{"compound": "LaOBr", "space_group": "P4/nmm", "method": "PBEsol", "heat of formation [eV atom⁻¹]": -3.0}
{"compound": "perovskite NaMnF3", "method": "r²SCAN0", "G (polycrystalline average) [GPa]": 30.7, "Young's modulus (isotropic average) [GPa]": 80.4, "aggregate Poisson's ratio": 0.310, "elastic constant C11 [GPa]": 134, "elastic constant C12 [GPa]": 45.7, "elastic constant C13 [GPa]": 58.3}
{"compound": "CaV2O6", "space_group": "C2/m", "method": "HSE06+D3", "lattice constant a [angstrom]": 9.765, "unit-cell parameter b [angstrom]": 3.619, "unit cell dimension c [angstrom]": 7.055, "unit-cell angle β [°]": 104.59, "experiment": "a = 10.063, b = 3.674, c = 7.04 Å (powder, synchrotron X-ray diffraction, on the paper's own axes)"}
{"compound": "Cs2PdSe8", "space_group": "I4_1/acd", "method": "optB88-vdW", "mean atomic volume [A^3/atom]": 33}
{"compound": "Na2Mg(CO3)2", "space_group": "R-3", "method": "optB86b-vdW", "elastic constant C33 [GPa]": 102, "elastic constant C44 [GPa]": 23.9, "elastic constant C66 [GPa]": 65.3}
{"compound": "Li2SO4·H2O", "space_group": "P2_1", "method": "vdW-DF3-opt2", "lattice constant a [angstrom]": 5.452, "unit-cell parameter b [angstrom]": 4.807, "unit cell dimension c [angstrom]": 8.136, "unit-cell angle β [°]": 107.02, "experiment": "a = 5.448, b = 4.834, c = 8.141 Å (single crystal, 90 K, single-crystal X-ray diffraction, on the paper's own axes)"}
{"compound": "InI", "space_group": "Cmcm", "method": "HSEsol", "ε∞": 9.17, "experiment": "electronic permittivity = 7.7"}
{"compound": "Na3MoO4Cl", "space_group": "P4/nmm", "method": "PBEsol", "heat of formation [eV atom⁻¹]": -2.0}
{"compound": "anglesite (PbSO4)", "method": "RPBE", "remark": "of the electrons alone, at long wavelengths", "optical index n": 1.81, "optical anisotropy Δn": 0.0612, "experiment": "refractive index = 1.8823 (anglesite, at 589 nm, single value), size of the birefringence = 0.017 (anglesite, single crystal, at 589 nm)"}
{"compound": "Ca2ZnSi2O7", "space_group": "P-421m", "method": "HSE06", "εs": 12, "experiment": "static permittivity = 11 (polycrystal, microwave measurement)"}
{"compound": "AgTe", "space_group": "Pnma", "method": "r²SCAN+D3", "heat of formation [eV atom⁻¹]": -0.1}
{"compound": "NaLuS2", "space_group": "R-3m", "method": "HSEsol", "calculated minimum direct band gap [eV]": 4.21}
{"compound": "cubic SiP2", "method": "LDA", "heat of formation [eV atom⁻¹]": -0.2}
{"compound": "Co3O4", "space_group": "Fd-3m", "method": "PBE", "remark": "the highest of several", "νLO(Γ) [cm^-1]": 587}
{"compound": "LaPO4", "space_group": "P2_1/c", "method": "r²SCAN+D4", "lattice constant a [angstrom]": 6.495, "unit-cell parameter b [angstrom]": 7.073, "unit cell dimension c [angstrom]": 8.279, "unit-cell angle β [°]": 126.55, "experiment": "a = 6.839, b = 7.075, c = 6.508 Å (monazite, P21/n setting, powder XRD, on the paper's own axes)"}
{"compound": "CaMg2", "space_group": "P63/mmc", "method": "PBE0", "mean atomic volume [A^3/atom]": 29, "experiment": "volume = 28.74 Å³/atom (293 K, diffraction)"}
{"compound": "SbTeI", "space_group": "C2/m", "method": "revPBE+D3", "mean atomic volume [A^3/atom]": 33, "experiment": "volume = 34.63 Å³/atom (diffraction)"}
{"compound": "Fe2As", "space_group": "P4/nmm", "method": "RPBE", "heat of formation [eV atom⁻¹]": 0.0}
{"compound": "CsCl-type CoAl", "method": "vdW-DF3-opt2", "spin moment per Co atom [μB]": 0.00}
{"compound": "hexagonal TiB2", "method": "MACE-MPA-0 (a learned potential that was trained on PBE), at its own relaxed structure and not DFT's", "mean atomic volume [A^3/atom]": 9, "experiment": "volume = 8.59 Å³/atom (diffraction)"}
{"compound": "B2 MgAg", "space_group": "Pm-3m", "method": "HSE06+D3", "elastic constant C33 [GPa]": 100, "elastic constant C44 [GPa]": 64.2, "elastic constant C66 [GPa]": 64.2, "experiment": "C44 = 48 GPa (B2, single crystal, 298 K)"}
{"compound": "Ba9SrTi10O30", "space_group": "P4", "method": "PBE0", "ε∞": 4.90}
{"compound": "Cs2SnI6", "space_group": "Fm-3m", "method": "r²SCAN+rVV10", "remark": "without LO-TO splitting", "ω_max(Γ) [cm^-1]": 162}
{"compound": "NiO", "space_group": "Fm-3m", "method": "HSE06", "spin moment per Ni atom [μB]": 1.68, "experiment": "ordered moment = 1.8 μB (rock salt, for Ni, approximate)"}
{"compound": "Na3AlF6", "space_group": "P21/c", "method": "LDA", "lattice constant a [angstrom]": 5.261, "unit-cell parameter b [angstrom]": 5.497, "unit cell dimension c [angstrom]": 9.180, "unit-cell angle β [°]": 124.50, "experiment": "a = 5.392, b = 5.601, c = 7.756 Å (monoclinic alpha phase, powder, 5 K, P21/n setting, neutron diffraction, on the paper's own axes)"}
{"compound": "spinel CdCr2S4", "method": "HSEsol", "lattice constant a [angstrom]": 10.176, "experiment": "a = 10.21 Å (spinel)"}
{"compound": "hexagonal WC", "method": "r²SCANh", "lattice constant a [angstrom]": 2.905, "unit cell dimension c [angstrom]": 2.830, "experiment": "a = 2.907, c = 2.836 Å (WC type)"}
{"compound": "rhombohedral Bi2Se3", "method": "r2SCAN", "P-wave velocity [km s⁻¹]": 2.43, "S-wave velocity VS [km s⁻¹]": 1.43, "characteristic Debye temperature Θ [K]": 139, "experiment": "Debye temperature = 182 K"}
{"compound": "alpha-CdSO4", "space_group": "Pmn21", "method": "MACE-MPA-0 (a learned potential that was trained on PBE), at its own relaxed structure and not DFT's", "heat of formation [eV atom⁻¹]": -1.3, "experiment": "formation enthalpy = -933.4 kJ/mol (single crystal, 298 K)"}
{"compound": "matlockite-type PbBrF", "method": "LAK", "lattice constant a [angstrom]": 4.261, "unit cell dimension c [angstrom]": 7.789, "experiment": "a = 4.188, c = 7.605 Å (tetragonal)"}
{"compound": "CeCu2Si2", "space_group": "I4/mmm", "method": "PBE", "bulk modulus B [GPa]": 114, "experiment": "bulk modulus = 125 GPa"}
{"compound": "Sr-åkermanite (Sr2MgSi2O7)", "system": "on the r2SCAN structure", "method": "G₀W₀@PBE", "calculated electronic band gap [eV]": 7.4, "experiment": "optical gap = 7.29 eV (powder, 10 K, host exciton peak in synchrotron VUV excitation spectrum)"}